DFT results

formula	space group	expt.	functional	result
indium monophosphide	R-3m	InP (F-43m): shear modulus 34.3 GPa (isotropic average of measured elastic constants), Young's modulus 89 GPa	PBE+D3(BJ)	Voigt–Reuss–Hill shear modulus 30.26 GPa; E_VRH 77.33 GPa; C11 101.2 GPa; C12 36.85 GPa; C13 27.17 GPa
NbVC	P3m1	-	DFT (PBE)	N(E) within ~0.2 eV of E_F 0.573 states/eV per atom
GeTiO3	Pm-3m	-	DFT (PBEsol)	cell volume per atom 11.3 Å^3/atom
W3MoGeSi7	Pm	-	DFT (r2SCAN)	unit cell dimension a 4.540 angstrom; length of lattice vector b 4.563 angstrom; c lattice constant 7.892 angstrom; crystallographic density D_x 9.310 g cm⁻³; ⟨d_NN⟩ 2.586 angstrom; cell angle beta (conventional cell) 90.30 degrees